DFT results

When MgV2O6 (C2/m) is measured, the formation enthalpy is -2200.5 kJ/mol (298 K). When brannerite-type MgV2O6 is calculated with PET-OMATPES (a learned potential that was trained on r2SCAN), at its own relaxed structure and not DFT's, the energy of formation is -2.59 eV per atom. We ran GGA-PBEsol on Cs2MgSn3Se8 (space group P212121) and found that its energy of formation is -0.72 eV per atom. When orthorhombic GdMnO3 is calculated with r2SCAN+U, the energy of formation is -2.98 eV per atom. In the lab, Co2TiGa (Fm-3m) shows a formation enthalpy of -217 kJ/mol (give or take 0.027, at 298 K, by direct synthesis calorimetry). When Co2TiGa (space group No. 225) is calculated with vdW-DF-cx, the energy of formation is -0.55 eV per atom.